Calculated properties

Crystal; Space group; System; Theory; Remark; Result; experimental value
HfSSe; P3̄m1; P3̄m1 ordered phase, 38% dissimilar pairs; optB88-vdW; -; calculated band gap Eg 0.79 eV; -
Ba₂O₆SnTi; P4/mmm; -; PBEsol; -; formation energy per atom -2.76 eV/atom; -
cubic indium mononitride; -; -3% equibiaxial strain in (001); PET-OMAD-S+D3(BJ) (machine-learned potential); without LO-TO splitting; ω_max(Γ) 507 1/cm; InN (F-43m): highest zone-centre phonon = 457 cm⁻¹ (film, Raman scattering)
Ti3PtSi4; Pm; -; PBEsol; -; "a-axis length 4.927 angstrom; lattice parameter b 3.717 angstrom; lattice parameter c 6.346 angstrom; D_calc 6.446 g/cc; average distance from each atom to its closest neighbor 2.465 angstrom; angle β between the conventional lattice vectors a and c 91.49 °"; -
BaO₉Pb₂Sn₃; P4/mmm; -; SCAN; -; calculated lowest direct bandgap 1.821 eV; -
B₂Co₃Y; P6/mmm; +1% equibiaxial strain in (0001); PBE; -; lattice strain perpendicular to the (0001) planes -0.986 %; -
As (arsenic); -; sheet; PBEsol; -; calculated lowest direct bandgap 0.152 eV; -
bcc columbium; -; -; PBEsol; -; elastic tensor component C44 18.27 GPa; C44 = 28.7 GPa (single crystal, 300 K)